{"formula": "TaSnSe4", "sg": "P2/m", "xc": "PBE+D3(BJ)", "V/N [Å³/atom]": 24.1}
{"formula": "cubic Li₃Cd intermetallic", "sg": "Pm-3m, #221", "xc": "MACE-MPA-0 (machine-learned potential)", "incompressibility [GPa]": 23}
{"formula": "L12 Au₃Li", "case": "(111) facet, 6.9 Å thick film", "xc": "MS2", "theoretical VBM–CBM gap [eV]": 0.00}
{"formula": "rhodium germanide RhGe", "case": "thin film exposing the (001) face, ~10 Å thick", "xc": "PBEsol+SOC", "work function φ [eV]": 4.57}
{"formula": "TiSi2", "case": "(001) film, about 8 Å thick, with Hf for the outermost Ti", "xc": "PBE+SOC", "DOS within ~0.2 eV of E_F [states/eV per atom]": 0.545}
{"formula": "monoclinic GeSi₂N₄", "sg": "Pm, #6", "xc": "PBE", "theoretical largest spacing between adjacent energy levels near the Fermi level [eV]": 3.903, "theoretical E_gap (HOMO-LUMO) [eV]": 3.903}
{"formula": "tetragonal tantalum niobium nitride TaNbN", "sg": "P4/nmm, #129", "case": "(100) facet, 6.3 Å thick film", "xc": "PBEsol", "DOS within ~0.2 eV of E_F [states/eV per atom]": 0.798}
{"formula": "rock-salt AgCl", "sg": "Fm-3m, #225", "case": "neutral silver vacancy, supercell of 32 atoms", "expt.": "undoped AgCl (Fm-3m): band gap 3.2 eV (298 K)", "xc": "PBEsol", "theoretical largest spacing between adjacent energy levels near the Fermi level [eV]": 0.920, "theoretical E_gap (HOMO-LUMO) [eV]": 0.000}
{"formula": "monoclinic Rh₃Co₄Ru₅ intermetallic", "sg": "C2, #5", "xc": "PBEsol", "DOS within ~0.4 eV of E_F [states/eV per atom]": 1.185, "DOS spin polarization near E_F [%]": -2.77, "maximum atom-resolved spin moment [Bohr magnetons]": 1.142, "mixing enthalpy with respect to P-6m2 RhCo₃ and P-6m2 RhRu₃ [meV per atom]": 40.85}
{"formula": "monoclinic TiHfGe₂Si₂", "sg": "C2, #5", "xc": "PET-OMat-S (machine-learned potential)", "E_f [eV atom⁻¹]": -0.43}
{"formula": "corundum-type V2O3", "sg": "R-3c", "case": "neutral O vacancy, 40-atom cell, V-rich", "xc": "r2SCAN", "remark": "doubtful: it includes the strain energy of another functional's geometry", "formation energy [eV]": 1.13}
{"formula": "GaAl2As3", "sg": "Imm2", "case": "(100) surface, 10.2 Å film", "xc": "PET-OMAD-S (machine-learned potential)", "surface energy per unit area [J m⁻²]": 0.74}
{"formula": "cubic ZnS", "expt.": "volume 19.09 Å³/atom (diffraction)", "xc": "WC", "V/N [Å³/atom]": 19.2}
{"formula": "rhombohedral indium gallium nitride InGaN₂", "sg": "R3m, #160", "case": "neutral nitrogen vacancy (next to 3 Ga and 1 In), 28 atoms per supercell, pure elements as reference", "xc": "PBEsol", "formation energy [eV]": 2.53}
{"formula": "NiCuAl2", "sg": "P4/mmm", "case": "neutral Cu-on-Al antisite, 32-atom cell, from the pure elements", "xc": "PBE", "formation energy [eV]": 0.44}
{"formula": "D0c AlPt₃", "case": "(101) facet, 6.7 Å thick film", "xc": "PBEsol", "surface energy per unit area [J m⁻²]": 1.95}
{"formula": "3R-MoTe₂", "case": "isolated sheet, 3 layers thick", "expt.": "bulk MoTe2 (P63/mmc): smallest direct gap 1.03 eV (room-temperature photoluminescence)", "xc": "HSE06@PBE", "theoretical minimum direct energy gap [eV]": 1.431}
{"formula": "face-centered cubic Co", "case": "(110) facet, 7.5 Å thick film", "xc": "r2SCAN", "net magnetization [μ_B/atom]": 1.85}
{"formula": "B1 RbH", "case": "neutral hydrogen vacancy, supercell of 32 atoms", "expt.": "undoped RbH (Fm-3m): optical gap 4.91 eV (at an unstated temperature, by optical transmission)", "xc": "r2SCAN", "theoretical largest spacing between adjacent energy levels near the Fermi level [eV]": 2.250, "theoretical E_gap (HOMO-LUMO) [eV]": 0.818}
{"formula": "cubic C", "sg": "Fd-3m, #227", "case": "(111) facet, film thickness: 18.6 Å, termination: H", "xc": "PBE", "EA [eV]": 0.83}
{"formula": "B27 TiSi", "case": "(100) facet, 16.1 Å thick film", "expt.": "bulk TiSi (Pnma): band gap 0 eV (metallic, no gap)", "xc": "PBEsol", "theoretical VBM–CBM gap [eV]": 0.00}
{"formula": "rhombohedral tin zirconium titanium oxide Sn₂ZrTiO₆", "sg": "R3m, #160", "xc": "PBEsol", "elastic-constant Debye temperature T_D [K]": 378.8}
{"formula": "rock-salt MgS", "sg": "Fm-3m, #225", "case": "(001) facet, 10.4 Å thick film", "xc": "BLYP", "surface energy per unit area [J m⁻²]": 0.31}
{"formula": "trigonal AlBN₂", "sg": "P3m1, #156", "case": "(11-20) facet, 7.2 Å thick film", "xc": "PW91", "EA [eV]": 2.51}